Calculated properties

Pr2CuO4 [I4/mmm] / GGA-PBEsol / total magnetic moment per atom: 0.50 Bohr magnetons per atom
alpha-Ga2O3 [R-3c], -2.4% uniaxial strain along [11-20] / GFN1-xTB (tight binding) / E_strain: 1.962 meV/atom / uniaxial stress (tension positive): -2.211 GPa
tungsten mononitride [P6₃mc, hexagonal] / WC / heat of formation: -0.21 eV per atom [experiment: WN (δ, WC-type, P-6m2): formation enthalpy -24.5 kJ/mol, or -0.127 eV/atom (298 K)]
lanthanum yttrium aluminum oxide La₂YAlO₆ [P4/mmm, tetragonal] / GGA-PBEsol / calculated min. direct gap: 1.707 eV
lithium carbide LiC [I4₁/acd, tetragonal] / MACE-MPA-0 (machine-learned potential) / elastic stiffness constant C11: 90.31 GPa / elastic stiffness constant C12: 49.32 GPa / elastic stiffness constant C13: 25.58 GPa / elastic stiffness constant C33: 78.47 GPa / elastic stiffness constant C44: -10.58 GPa
HfWMoC2 [R3m] / GGA-PBE / out-of-plane (c-axis) ρλ product: 9.863 10⁻¹⁶ Ω m²
InGaSSe [R3m, rhombohedral] / r²SCAN+D3(BJ) / volume per atom: 25.3 Å^3/atom
CuAu-ordered GaAlAs2 [P-4m2] / PBE+D3(BJ) / heat of formation: -0.36 eV per atom
GeC₃O₈ [C2, monoclinic], (001) in-plane biaxial strain of +3% / r2SCAN meta-GGA / orientationally averaged effective hole mass (harmonic average): 2.052 m_0 / E_strain: 8.059 meV/atom / direction-averaged in-plane stress σ_ip (positive for tension): 5.125 GPa
zirconium platinum silicide ZrPtSi [Pnma, orthorhombic], (001) in-plane biaxial strain of -3% / MACE-MPA-0 (machine-learned potential) / E_strain: 33.82 meV/atom / direction-averaged in-plane stress σ_ip (positive for tension): -11.36 GPa
indium phosphide [P6₃/mmc, hexagonal] / r2SCAN meta-GGA / volume per atom: 21.0 Å^3/atom [experiment: InP (F-43m): volume 25.27 Å³/atom (diffraction)]
lead gallium niobium oxide Pb₂GaNbO₆ [Amm2, orthorhombic] / HSE06 hybrid DFT / calculated band gap: 3.10 eV